We ran r2SCAN on half-Heusler NiHfSi (at p = 8 GPa) (remark: without LO-TO splitting) and found that its top optical phonon is 333 cm-1.

We ran MACE-MPA-0+D3(BJ) (machine-learned potential) on TlRbAu2O4 (Amm2) (remark: doubtful: it relaxed to a cell whose proportions differ from the given one's by over 8%; without LO-TO splitting) and found that its top optical phonon is 561 cm-1.

We ran r2SCAN on an isolated sheet of MoWS2Se2 (biaxial in-plane strain ε = +2.25%) (remark: without LO-TO splitting) and found that its top optical phonon is 401 cm-1.

We ran PBE on HT-CoLiO2 (+1.5% strain along [0001], no Poisson relaxation) (remark: without LO-TO splitting) and found that its top optical phonon is 562 cm-1. As measured, unstrained CoLiO2 (rhombohedral layered, R-3m) has a highest zone-centre phonon of 595 cm⁻¹ (Raman spectroscopy).

We ran PBE+D3(BJ) on Ga3InTe2Se2 (P3m1) (ε_[0001] = +1%, uniaxial) (remark: without LO-TO splitting) and found that its top optical phonon is 281 cm-1.

When GaAgSTe (R3m) is calculated with PET-MAD-S 1.6+D3(BJ) (machine-learned potential) (remark: without LO-TO splitting), the top optical phonon is 389 cm-1.

When CoFeC2 (Pmc21) is calculated with SevenNet-0 (machine-learned potential) (remark: doubtful: it relaxed to a cell whose proportions differ from the given one's by over 8%; without LO-TO splitting), the top optical phonon is 794 cm-1.

When Cs2AgYCl6 (Fm-3m) is calculated with PBEsol (remark: without LO-TO splitting), the top optical phonon is 294 cm-1.

When In2NP (Pmc21) (ε_[100] = -1%, uniaxial) is calculated with SevenNet-l3i5+D3(BJ) (machine-learned potential) (remark: without LO-TO splitting), the top optical phonon is 469 cm-1.

We ran PBE on WC-type WN (remark: without LO-TO splitting) and found that its top optical phonon is 458 cm-1.

We ran r2SCAN on CsCl-type AlRu (remark: without LO-TO splitting) and found that its top optical phonon is 325 cm-1.

When orthorhombic tridymite (SiO2) (C2221) (ε_[100] = +1.6%, uniaxial) is calculated with BKS (force field) (remark: without LO-TO splitting), the top optical phonon is 1270 cm-1. Measurements on unstrained SiO2 (P42/mnm) find a highest zone-centre phonon of 966.2 cm⁻¹ (Raman).

We ran PBEsol on TaTiC2 (Pmmn) (+2.4% strain along [100], no Poisson relaxation) (remark: without LO-TO splitting) and found that its top optical phonon is 647 cm-1.

When AlIn3P4 (P-43m) (under biaxial strain of -2.4% in the (001) plane) is calculated with r2SCAN (remark: without LO-TO splitting), the top optical phonon is 413 cm-1.

We ran r2SCAN on InSc4N5 (I4/mmm) (remark: without LO-TO splitting) and found that its top optical phonon is 648 cm-1.

We ran Stillinger-Weber (force field) on Cd7S3Se2Te2 (Imm2) (remark: without LO-TO splitting) and found that its top optical phonon is 364 cm-1.

When Fe2SSe (P4mm) is calculated with LDA (remark: doubtful; without LO-TO splitting), the top optical phonon is 438 cm-1.

When EuSrTi2O6 (I-42m) is calculated with MACE-MPA-0 (machine-learned potential) (remark: without LO-TO splitting), the top optical phonon is 753 cm-1.

We ran PBEsol on NiPtRu2 (P-6m2) (remark: without LO-TO splitting) and found that its top optical phonon is 268 cm-1.

When PtAgCu3 (Cm) is calculated with EAM (force field) (remark: without LO-TO splitting), the top optical phonon is 235 cm-1.

We ran PET-OMAD-S (machine-learned potential) on PbSiGe2 (R3m) (remark: without LO-TO splitting) and found that its top optical phonon is 353 cm-1.

When Hg4SSeTe2 (Pm) is calculated with Stillinger-Weber (force field) (remark: without LO-TO splitting), the top optical phonon is 321 cm-1.

We ran PBE on VTi3Si2Ge2 (Pmmm) (remark: without LO-TO splitting) and found that its top optical phonon is 355 cm-1.

When Ca3In (Fm-3m) (+0.75% biaxial strain in the (111) plane) is calculated with PBEsol (remark: without LO-TO splitting), the top optical phonon is 186 cm-1.

We ran GFN1-xTB (tight binding) on GaAlP2 (P3m1) (+0.8% uniaxial strain along [0001]) (remark: without LO-TO splitting) and found that its top optical phonon is 368 cm-1.

When an isolated sheet of SnO (biaxial in-plane strain ε = +0.8%) is calculated with PBEsol (remark: without LO-TO splitting), the top optical phonon is 584 cm-1.

When hexagonal Lu2O3 (under biaxial strain of -0.75% in the (0001) plane) is calculated with PBE+D3 (remark: without LO-TO splitting), the top optical phonon is 536 cm-1. Measurements on unstrained Lu2O3 (Ia-3) find a highest zone-centre phonon of 612 cm⁻¹ (Raman).

When AlYO3 (R-3c) (+1.5% biaxial (0001) strain at constant perpendicular cell length) is calculated with PET-MAD-S 1.6 (machine-learned potential) (remark: without LO-TO splitting), the top optical phonon is 741 cm-1.

When Cs2SeBr6 (Fm-3m) (under biaxial strain of -0.5% in the (001) plane) is calculated with PBEsol (remark: without LO-TO splitting), the top optical phonon is 218 cm-1.

We ran r2SCAN on In6PAs5 (P3m1) (under biaxial strain of +2.4% in the (0001) plane) (remark: without LO-TO splitting) and found that its top optical phonon is 309 cm-1.

We ran SevenNet-0 (machine-learned potential) on AlN (remark: without LO-TO splitting) and found that its top optical phonon is 672 cm-1. Experiment gives AlN (F-43m) a highest zone-centre phonon of 646 cm⁻¹ (film, infrared spectroscopic ellipsometry).

We ran PET-MAD-S 1.6 (machine-learned potential) on AlAg (Pmmn) (under biaxial strain of +1.2% in the (010) plane) (remark: without LO-TO splitting) and found that its top optical phonon is 264 cm-1.